Calculated properties

When trigonal Sc10C5Sb4HF in #156 is calculated with DFT (r2SCAN), the incompressibility is 110 GPa.
We ran r2SCANh on hexagonal BaTa2O6 in #193 and found that its cell volume per atom is 15.6 Å³ per atom.
We ran learned potential, on a structure that it relaxed and DFT didn't on a monoclinic Ag2In8As7Te3(010) slab in #5 (slab: large) and found that its MLIP adsorption energy of H (MLIP-relaxed structure, no DFT relaxation) is -0.79 eV, its MLIP adsorption energy of Cl (MLIP-relaxed structure, no DFT relaxation) is -0.68 eV and its adsorption energy of H relative to that of Cl from a machine-learned potential, on a structure relaxed with that potential rather than DFT is -0.11 eV.
When cubic NaDyO2 in #227 is calculated with r2SCAN+rVV10, the electron effective mass m* is 0.70 m_e.
When orthorhombic GaCrMo2O8 in #71 is calculated with hybrid DFT (HSE06), the calculated minimum direct band gap is 2.09 eV, the ρ is 5.92 g/cm3 and the energy relative to competing phases is 48 meV/atom.
When Zr8C2O in C2/m is calculated with DFT (r2SCAN), the magnetic moment per atom is 0.00 Bohr magnetons per atom.
When Na13Nb4O17 in P-1 is calculated with hybrid DFT (HSE06), the calculated minimum direct band gap is 2.98 eV.
We ran r2SCAN+rVV10 on orthorhombic Sr2Ta2O7 in #63 and found that its shear elastic modulus is 77 GPa and its Young's modulus of elasticity is 195 GPa.
When a neutral missing oxygen atom (V_{O}) in trigonal CeSc2In9(BO3)12 in #143 (μ_O at the O-rich limit) is calculated with DFT (r2SCAN), the E_f is 5.54 eV.
We ran hybrid DFT (HSE06) on Al2SiO5 in C2/m and found that its calculated Eg is 7.22 eV. When Al2SiO5 (Pnma) is measured, the band gap is 9.1 eV (single crystal, XPS valence edge plus core-level electron energy loss onset).
We ran DFT (r2SCAN) on tetragonal Ta2Ni5Pd in #123 and found that its magnetic moment per atom is 0.00 Bohr magnetons per atom.
We ran DFT (r2SCAN) on hexagonal Ni8GaAl in #194 and found that its cell volume per atom is 10.9 Å³ per atom.
We ran DFT (r2SCAN) on an orthorhombic Zr2GaSi3(001) slab in #38 and found that its surface formation energy is 1.67 J m-2.
When Al2Cr3O12 in P21/c is calculated with DFT (r2SCAN), the formation energy is -2.21 eV/atom.
When SnSiO4 in I41/amd is calculated with DFT (r2SCAN), the vertical energy gap from the conduction band edge to the next band up is 2.05 eV, the smallest separation ΔE_min to the next band for near-edge hole states is 0.26 eV, the mh* along the lightest direction is 1.87 m_e, the mh* along the heaviest direction is 5.90 m_e, the depth of the highest opposite-spin valence state below the valence band maximum is 0.00 eV and the energy separation between the highest and second-highest valence bands at the VBM k-point is 0.34 eV.
When a trigonal CaMg3Pt2Ga2(0001) slab in #156 is calculated with DFT (PBEsol), the surface formation energy is 0.54 J m-2.
When monoclinic Rb2Cu3O4 in #12 is calculated with r2SCAN+U, the ρ is 4.59 g/cm3 and the energy relative to competing phases is 33 meV/atom.
We ran DFT (r2SCAN) on tetragonal Sr15B4N14 in #75 and found that its shear elastic modulus is 16 GPa and its Young's modulus of elasticity is 44 GPa.
When a monoclinic IrTa7Nb7ReO40(11-1) slab in #8 is calculated with DFT (r2SCAN), the surface formation energy is 0.79 J m-2.
When orthorhombic Fe2SiB2 in #65 is calculated with DFT (r2SCAN), the ρ is 6.31 g/cm3, the energy relative to competing phases is 116 meV/atom, the cohesive energy is 5.40 eV/atom and the DOS(EF) is 0.26 per eV per atom.
When tetragonal Hf3Cu2Sn in #129 is calculated with DFT (r2SCAN), the ρ is 11.23 g/cm3, the energy relative to competing phases is 186 meV/atom, the cohesive energy is 5.14 eV/atom and the DOS(EF) is 0.52 per eV per atom.
When cubic Y4Au3ZnPb4 in #215 is calculated with DFT (r2SCAN), the incompressibility is 72 GPa.
We ran r2SCAN+rVV10 on the (12-1) surface of Pb2(BF4)F3 in P-1 and found that its surface formation energy is 0.33 J m-2.
We ran G0W0 with spin-orbit coupling on rhombohedral Sr3P2O in #167 and found that its calculated Eg is 2.46 eV.